[r2SCAN-L] InGaN2 (space group R3m): computed energy gap = 0.2 eV [measured: In0.5Ga0.5N (alloy, wurtzite, P63mc): band gap = 1.75 eV (film, 295 K, optical absorption)]
[HISS+SOC] Ta2P3 (space group P-6m2, No. 187), constrained to the Mo2P3 lattice: computed energy gap = 0.0 eV